rhombohedral Ni3S2 (trinickel disulphide) in R32, #155 by HSE06 => calculated band gap 0.00 eV [experimental value: band gap = 0 eV (a metal, no gap)]
rhombohedral HgMnCl6 in R-3m, #166 by HSE06 => calculated band gap 1.86 eV
CoMn2S4 in Fd-3m by HSE06 => calculated band gap 0.00 eV
tetragonal Nd10S19 in P4_2/n, #86 by HSE06 (remark: 4f levels left out) => calculated band gap 1.19 eV